Computed values

When åkermanite-type Sr2CoSi2O7 is calculated with r2SCAN+U, the calculated minimum direct band gap is 3.76 eV. We ran DFT-r2SCAN on cubic perovskite KBiO3 and found that its net magnetic moment μ is 0.00 Bohr magnetons per atom. When Cs2Cd3Te4 [P42/nnm] is calculated with r2SCAN+rVV10, the enthalpy of formation is -0.85 eV atom⁻¹. When trigonal CsBiTeO6 [P312] is calculated with DFT-HSE06, the calculated minimum direct band gap is 3.15 eV. When monoclinic CsNiO2 (cesium nickel oxide) [C2/c] is calculated with DFT-r2SCAN, the V/N is 21.9 A^3/atom. We ran DFT-r2SCAN on MgCuSi [Pnma] and found that its ρ is 4.24 g/cm^3, its E_coh is 3.57 eV atom⁻¹ and its electronic density of states at the Fermi level N(EF) is 0.306 per eV per atom. When Lu2YIr [Pnma] is calculated with DFT-r2SCAN, the enthalpy of formation is -0.64 eV atom⁻¹. We ran r2SCAN+U on tetragonal MgNi2O4 (magnesium nickel oxide) [I4_1/amd] and found that its enthalpy of formation is -1.56 eV atom⁻¹. When monoclinic LiSr2NpO6 (lithium strontium neptunium oxide) [P2_1/c] is calculated with DFT-PBE, the enthalpy of formation is -2.73 eV atom⁻¹. When rhombohedral KAlTiO4 (potassium aluminum titanium oxide) [R3] is calculated with r2SCANh, the enthalpy of formation is -3.06 eV atom⁻¹. When tetragonal NiIr5Si2 (nickel iridium silicide) [I422] is calculated with DFT-r2SCAN, the enthalpy of formation is -0.42 eV atom⁻¹. We ran DFT-r2SCAN on rhombohedral Gd4PdTe4 (gadolinium palladium telluride) [R3m] and found that its net magnetic moment μ is 0.00 Bohr magnetons per atom. We ran DFT-HSE06 on orthorhombic CsCuAl2S4 (cesium copper aluminum sulfide) [Pma2] and found that its enthalpy of formation is -1.14 eV atom⁻¹. We ran DFT-r2SCAN on CsKPt [Pnma] and found that its V/N is 35.6 A^3/atom. We ran DFT-r2SCAN on CrBe3 [P63/mmc] and found that its shear modulus μ is 115 GPa and its Young's modulus of elasticity is 264 GPa. When tetragonal LiV3O4 (lithium vanadium oxide) [I4/mmm] is calculated with r2SCAN+rVV10, the largest site-resolved magnetic moment is 1.85 μB and the μ_0M_s is 0.00 T. We ran DFT-r2SCAN on orthorhombic Gd2AgO4 (gadolinium silver oxide) [Cmce] and found that its ρ is 8.18 g/cm^3, its signed distance to the hull of all other phases (positive above) is 5 meV atom⁻¹ and its E_coh is 5.90 eV atom⁻¹. We ran r2SCAN+U on NaNiVF6 [R3] and found that its enthalpy of formation is -2.85 eV atom⁻¹. When monoclinic B3O4Cl [P2_1] is calculated with r2SCAN+rVV10, the V/N is 14.2 A^3/atom. When Pb2O(OH)I [C2/m] is calculated with DFT-HSE06, the calculated VBM–CBM gap is 2.87 eV. When trigonal Ag2BaS2 (silver barium sulfide) [P-3m1] is calculated with r2SCAN+rVV10, the V/N is 23.6 A^3/atom. When Ag2BaS2 (P-3m1) is measured, the volume is 23.97 Å³/atom (diffraction). We ran r2SCAN+D4 on AuSeF7 [P1] and found that its calculated minimum direct band gap is 2.81 eV. When orthorhombic CsVF6 (cesium vanadium fluoride) [Cmc2_1] is calculated with DFT-HSE06, the calculated VBM–CBM gap is 5.17 eV. When trigonal LiNbN2 (lithium niobium nitride) [P3m1] is calculated with DFT-r2SCAN, the enthalpy of formation is -1.07 eV atom⁻¹. When rhombohedral PbBiSe2I [R3m] is calculated with rev-vdW-DF2, the enthalpy of formation is -0.48 eV atom⁻¹. When tetragonal Ca3Cu2O4I2 [I4/mmm] is calculated with r2SCAN+rVV10, the largest site-resolved magnetic moment is 0.49 μB, the μ_0M_s is 0.00 T and the magnetic energy difference ΔE = E_other − EFM (lowest-energy other order) is -64 meV per magnetic atom. We ran DFT-r2SCAN on monoclinic Li2TiO3 (lithium titanium oxide) [C2/m] and found that its enthalpy of formation is -2.87 eV atom⁻¹. Experiment gives Li2TiO3 (C2/c) a formation enthalpy of -1671 kJ/mol, or -2.886 eV/atom (298.15 K, National Bureau of Standards selected value). When monoclinic SiH3I [P2_1/c] is calculated with r2SCAN+D4, the calculated VBM–CBM gap is 4.55 eV. We ran G0W0@r2SCAN, before the exciton on KAl9O14 [P21/c] and found that its calculated Eg (G0W0, no excitonic correction) is 7.53 eV. We ran DFT-r2SCAN on trigonal Mg2UN2 (magnesium uranium nitride) [P-3m1] (remark: the magnetic order is undecided) and found that its net magnetic moment μ is 0.00 Bohr magnetons per atom. We ran DFT-r2SCAN on rhombohedral Li3Cr3TiO8 (lithium chromium titanium oxide) [R-3m] and found that its calculated minimum direct band gap is 2.25 eV. We ran r2SCAN+rVV10 on tetragonal Na2CaSb2 (sodium calcium antimonide) [P4/mbm] and found that its enthalpy of formation is -0.61 eV atom⁻¹.